Computed values

Q: What does EAM (force field) give for the Ni-Ag-Cu-Al compound Ni$_2$AgCuAl$_2$ (space group Amm2) (+3.6% biaxial strain in the (001) plane) (remark: doubtful: it relaxed to a cell whose proportions differ from the given one's by over 8%)?
A: The volume is 17.2 Å³ per atom.

When Cu (Fm-3m) is measured, the volume is 11.81 Å³/atom (diffraction).
Q: What does GFN1-xTB (tight binding) give for Cu?
A: The volume is 14.0 Å³ per atom.

Q: What does PBE+U give for the sodium lithium manganese oxide NaLiMn$_2$O$_4$ (space group Imma)?
A: The volume is 10.2 Å³ per atom.

Q: What does GGA-PBE give for the barium zirconium oxide BaZrO$_2$ (space group R3m) (-3% uniaxial strain along [0001])?
A: The volume is 20.5 Å³ per atom.

Task: estimate the LDA result for the lanthanum platinum germanide LaPt$_2$Ge$_2$ (space group I4/mmm) (at 8 GPa).
Answer: volume 17.8 Å³ per atom

Experiment gives unstrained CoSbS (Pmn21) a volume of 17.15 Å³/atom (diffraction).
Task: estimate the GGA-PBEsol result for CoSbS (space group P2$_1$3) (-0.8% biaxial strain in the (001) plane).
Answer: volume 15.7 Å³ per atom

Q: What does PET-MAD-S 1.6 (machine-learned potential) give for the tungsten molybdenum nitride WMo$_5$N$_6$ (space group C2/m) (+1% uniaxial strain along [001])?
A: The volume is 10.0 Å³ per atom.

Task: estimate the WC result for the magnesium zinc oxide MgZnO$_2$ (space group P3m1).
Answer: volume 12.0 Å³ per atom

Task: estimate the r²SCAN result for the thallium bismuth chromium oxide TlBiCr$_2$O$_6$ (space group Pmm2).
Answer: volume 12.9 Å³ per atom

Task: estimate the GGA-PBE result for CaMgO2 (space group R-3m).
Answer: volume 11.8 Å³ per atom

Task: estimate the PBE+D3(BJ) result for Zn$_2$NCl (space group P3m1) (+3% biaxial strain in the (0001) plane).
Answer: volume 17.3 Å³ per atom

Q: What does MACE-MPA-0 (machine-learned potential) give for Li2MnSnS4 (space group I-42m)?
A: The volume is 22.1 Å³ per atom.

Q: What does PET-OMAD-S (machine-learned potential) give for the scandium indium aluminum nitride ScInAlN$_3$ (space group P3m1) (-1.5% uniaxial strain along [1-100])?
A: The volume is 10.6 Å³ per atom.

Q: What does PBE+D3(BJ) give for the hafnium zirconium sulfide HfZrS$_4$ (space group P$\bar{3}$m1) (+1.5% biaxial strain in the (0001) plane)?
A: The volume is 22.2 Å³ per atom.

Experiment gives LaNbO4 (C2/c) a volume of 13.85 Å³/atom (diffraction).
Q: What does PET-MAD-S 1.6+D3(BJ) (machine-learned potential) give for the lanthanum niobium oxide LaNbO$_4$ (space group I4$_1$/a)?
A: The volume is 14.0 Å³ per atom.

Measurements on S (Fddd) find a volume of 25.76 Å³/atom (298 K, diffraction).
Q: What does GGA-PBE give for S (space group Pm$\bar{3}$m)?
A: The volume is 17.1 Å³ per atom.

Q: What does GFN1-xTB (tight binding) give for WNbS2Se2 (space group P3m1)?
A: The volume is 17.6 Å³ per atom.

Task: estimate the SevenNet-0 (machine-learned potential) result for NaIO$_2$H$_2$ (space group Cmcm) (remark: doubtful: it relaxed to a cell whose proportions differ from the given one's by over 8%).
Answer: volume 16.3 Å³ per atom

Task: estimate the r²SCAN result for the gold gallium selenide AuGaSe$_2$ (space group P$\bar{3}$m1).
Answer: volume 20.4 Å³ per atom

Task: estimate the PET-MAD-S 1.6 (machine-learned potential) result for the sodium silver fluoride Na$_5$AgF$_6$ (space group P2/m) (+0.8% uniaxial strain along [100]).
Answer: volume 12.7 Å³ per atom

Q: What does GGA-PBEsol give for B2 AlCo (+1.5% uniaxial strain along [111])?
A: The volume is 11.4 Å³ per atom.

Task: estimate the LDA result for Sr2AlBiO6 (space group Fm-3m).
Answer: volume 12.3 Å³ per atom

Q: What does PET-MAD-S 1.6 (machine-learned potential) give for V$_3$GeN (space group Cmcm) (at 7.5 GPa)?
A: The volume is 11.3 Å³ per atom.

Q: What does SevenNet-0+D3(BJ) (machine-learned potential) give for the cadmium scandium oxide CdSc$_2$O$_4$ (space group Fd$\bar{3}$m)?
A: The volume is 13.1 Å³ per atom.

Task: estimate the r²SCAN result for the calcium tin oxide CaSn$_2$O$_5$ (space group Cmcm).
Answer: volume 14.3 Å³ per atom

In experiments on NaO2 (Pnnm), the volume is 13.53 Å³/atom (diffraction).
Task: estimate the CHGNet 0.3.0 (machine-learned potential) result for the sodium oxide NaO$_2$ (space group P4$_2$/mnm).
Answer: volume 14.1 Å³ per atom

Task: estimate the CHGNet 0.3.0 (machine-learned potential) result for the W-Mo compound WMo (space group Cmmm) (+3% biaxial strain in the (010) plane).
Answer: volume 16.4 Å³ per atom

Task: estimate the PET-OMat-S (machine-learned potential) result for the cobalt nickel boride CoNi$_3$B$_2$ (space group Fmm2).
Answer: volume 8.7 Å³ per atom

Q: What does revTPSS give for the strontium hafnium nitride SrHfN$_2$ (space group P4/nmm) (at 20 GPa)?
A: The volume is 14.6 Å³ per atom.

Task: estimate the GGA-PBE result for Ta7WC6Si2 (space group Cm).
Answer: volume 12.8 Å³ per atom

Experimentally, LiBeP (P4/nmm) has a volume of 13.15 Å³/atom (diffraction).
Task: estimate the PBE+D3(BJ) result for the lithium beryllium phosphide LiBeP (space group P4/nmm).
Answer: volume 12.3 Å³ per atom

Q: What does PET-MAD-S 1.6+D3(BJ) (machine-learned potential) give for half-Heusler PtTiGe?
A: The volume is 17.3 Å³ per atom.